DFT results

crystal	symmetry	system	theory	result	measured
RbTlS	R3m	-	PBE0	computed smallest direct gap 2.869 eV	-
intermetallic Sc₆Ni₂PdZn₃	Cmmm	-	MACE-MPA-0 (machine-learned potential)	bulk modulus 79 GPa	-
YAgSeS	P3m1	1 + 1 superlattice	DFT-LDA	hole mass (harmonic mean over directions) 0.368 m_e	-
C49 hafnium disilicide	-	-	PET-OMAD-S (machine-learned potential)	volume 15.9 Å³ per atom	volume 16.23 Å³/atom (diffraction)